Gd2O2Te (I4/mmm): theory against experiment

Volume: measured: 19.67 Å³/atom (diffraction) | calculated: SevenNet-l3i5+D3(BJ) (machine-learned potential) 19.34 Å³/atom; MACE-MPA-0 (machine-learned potential) 19.99 Å³/atom; DFT-PBEsol 19.17 Å³/atom; r2SCAN+rVV10 19.52 Å³/atom; MACE-MPA-0+D3(BJ) (machine-learned potential) 19.33 Å³/atom; SevenNet-l3i5 (machine-learned potential) 20.2 Å³/atom; DFT-PBE 20.08 Å³/atom; PET-OMat-S (machine-learned potential) 19.97 Å³/atom; DFT (r2SCAN) 19.82 Å³/atom
Lattice constant a: measured: 3.962 Å (X-ray diffraction); 3.96 Å (powder X-ray diffraction) | calculated: DFT-PBE 3.98 Å; DFT-PBEsol 3.925 Å
Lattice constant c: measured: 12.547 Å (powder X-ray diffraction) | calculated: DFT-PBEsol 12.44 Å; DFT-PBE 12.68 Å